According to r²SCAN, CsTa2WTeSe3S2 (Pmm2) has a ΔHf of -0.98 eV atom⁻¹. According to r²SCAN, PrCo2B2 (I4/mmm) has a ΔHf of -0.44 eV atom⁻¹. According to r²SCAN, Au2AlO2 (R-3m) has a ΔHf of -1.49 eV atom⁻¹. At the r²SCAN level, Sr13Bi6O4 (P4mm) shows a ΔHf of -1.80 eV atom⁻¹. At the r²SCAN level, KB4CN3 (Pmm2) shows a ΔHf of -1.02 eV atom⁻¹. At the r²SCAN level, CaN7 (Fmmm) shows a ΔHf of -0.16 eV atom⁻¹. At the r²SCAN level, LaGa2 (P6/mmm) shows a ΔHf of -0.82 eV atom⁻¹. Experiment gives LaGa2 (P6/mmm) a formation enthalpy of -207.6 kJ/mol (298 K, direct synthesis calorimetry). At the r2SCAN+rVV10 level, CdGeI4 (P-3m1) shows a ΔHf of -0.51 eV atom⁻¹. At the r²SCAN level, TaPd2Pt (I4/mmm) shows a ΔHf of -0.59 eV atom⁻¹. At the r²SCAN level, Hg2CdZnS4 (Cm) shows a ΔHf of -0.54 eV atom⁻¹. At the r²SCAN level, Ba6Ti3Te2O18 (Immm) shows a ΔHf of -2.77 eV atom⁻¹. At the r²SCAN level, ScMnP (Cmcm) shows a ΔHf of -1.08 eV atom⁻¹. At the r²SCAN level, NaHoO2 (R-3m) shows a ΔHf of -3.09 eV atom⁻¹. According to r2SCAN+rVV10, PdSeO4 (C2/c) has a ΔHf of -0.57 eV atom⁻¹. At the r²SCAN level, Cs2Ba4CuZn4Ge4Si25 (I-4) shows a ΔHf of -0.20 eV atom⁻¹. According to r²SCAN, Pa2U2Hf5P10 (P-1) has a ΔHf of -1.36 eV atom⁻¹.